First-principles data

crystal	symmetry	case	method	cell volume per atom [Å3/atom]	expt.
C$_{10}$H$_{12}$N$_2$O$_8$S$_2$	P$\bar{1}$	at a pressure of 1.5 GPa	PET-OMAD-S+D3(BJ) (machine-learned potential)	9.3	C10H12N2O8S2 (P-1) at ambient pressure: volume 10.53 Å³/atom (diffraction)
Mg$_5$PdIn$_2$	I4/mmm	-1% isotropic strain within the (001) plane	mBEEF	19.7	-
ordered Zr$_{0.5}$Hf$_{0.5}$Ga$_2$	P6/mmm	-	r2SCAN+SOC	17.4	-
HfZr2Pt4Ge2Si2	Immm	-	r²SCAN	16.6	-